First-principles data

HSE06@PBE gives ordered In0.75Ga0.25Se (space group P3m1) ((10-10)-plane biaxial strain: +2%) a calculated lowest direct bandgap of 0.896 eV.
DFT (PBEsol) predicts that HgBa2CoO4 (space group P4/mmm) (-0.75% [100] uniaxial strain) has a volume of 17.4 Å3/atom.
DFT (PBEsol) gives ordered PtGe0.5Si0.5 (space group Pmc21) a ΔH_f of -0.60 eV/atom.
DFT-LDA predicts that Ba4ICl7 (space group Pm) has a lattice parameter along the a axis of 7.873 Å, a length of lattice vector b of 4.630 Å, a c of 9.286 Å, a volumetric mass density of 4.535 g/cm³, a nearest-neighbor distance averaged over all atoms of 3.070 Å and an angle between the a and c axes of the conventional cell of 90.25 deg.
DFT (PBEsol) gives Ti3WC4 (space group Pm-3m) a DOS within ~0.2 eV of E_F of 0.323 states/eV per atom.
PET-OMat-S+D3(BJ) (machine-learned potential) gives Ga2AlN3 (space group P3m1) (+1.5% biaxial strain parallel to (0001), zero out-of-plane strain) a strain energy of 7.123 meV per atom and a direction-averaged in-plane stress σ_ip (positive for tension) of 6.603 GPa.
PET-OMat-S (machine-learned potential) gives Li2Ag (space group P6/mmm) (with the lattice vectors of Li2Pd) a lowest zone-center optical phonon frequency (negative if imaginary) of -75.30 cm⁻¹.
DFT-LDA predicts that SnSSe (space group P3m1) (P3m1 atomic arrangement with 40% mixed pairs) has a calculated energy gap of 0.48 eV. Measurements on SnSSe (alloy, P-3m1) find a band gap of 1.59 eV (nanostructure, diffuse reflectance).